DFT results

1. Hf3Cr3B in Fd-3m: PBE magnetic moment 0.11 μB per atom
2. La2Y2Sc2O9 in P3m1: MACE-MPA-0 (machine-learned potential) lowest optical phonon at the zone centre (negative if imaginary) 36.61 cm⁻¹
3. Ga2PAs in P3m1, +1.5% shear strain between [11-20] and [1-100]: HSE06@PBE calculated band gap 1.56 eV; vs lab value: unstrained Ga2PAs (alloy, F-43m): band gap 2.0 eV (300 K)
4. NiAl3 (nickel trialuminide) in Cmmm: AM05 volume 13.9 Å³ per atom